When Ga₄Sb₃Bi [Cm, monoclinic] is calculated with PBEsol, the lattice constant a is 14.32 Å, the lattice constant b is 8.691 Å, the lattice constant c is 10.39 Å, the density is 6.049 g/cm³, the mean distance to the nearest neighbour is 2.655 Å and the β of the conventional cell is 133.5 °.

When Ba₂VO₄ [P2₁/c, monoclinic] is calculated with r2SCAN, the largest spin moment on one atom is 0.900 μB.

We ran PBE on PdNi₆Al [P4/mmm, tetragonal] (biaxially strained by +1.6% in the (001) plane) and found that its net moment is 0.27 μB/atom.

We ran r2SCAN on RuCo4Si10 [Immm] (+0.75% biaxial strain in the (001) plane) and found that its density of states within about 0.4 eV of the Fermi level is 0.389 states/eV per atom.

We ran HSE03 on ordered In₀.₅Al₀.₅P [R3m, rhombohedral] and found that its calculated band gap is 1.77 eV. When In0.5Al0.5P (alloy, F-43m) is measured, the smallest direct gap is 2.69 eV (film, 5 K).

When AgCu₄As₃S₄ [Pm, monoclinic] (biaxially strained by +1.5% in the (001) plane) is calculated with PBE, the lattice constant a is 5.555 Å, the lattice constant b is 3.941 Å, the lattice constant c is 11.28 Å, the density is 4.823 g/cm³, the mean distance to the nearest neighbour is 2.293 Å and the shortest distance from Ag to its first shell of neighbours is 2.449 Å.

We ran LDA (VWN) on gallium sesquitelluride [R-3m, rhombohedral] and found that its density of states within about 0.2 eV of the Fermi level is 0.357 states/eV per atom.

When Ta5HfC3Si3 [Cm] (-2% biaxial strain in the (001) plane) is calculated with PET-MAD-S 1.6 (machine-learned potential), the energy relative to the unstrained cell is 13.93 meV/atom and the mean in-plane stress, positive in tension is -8.079 GPa.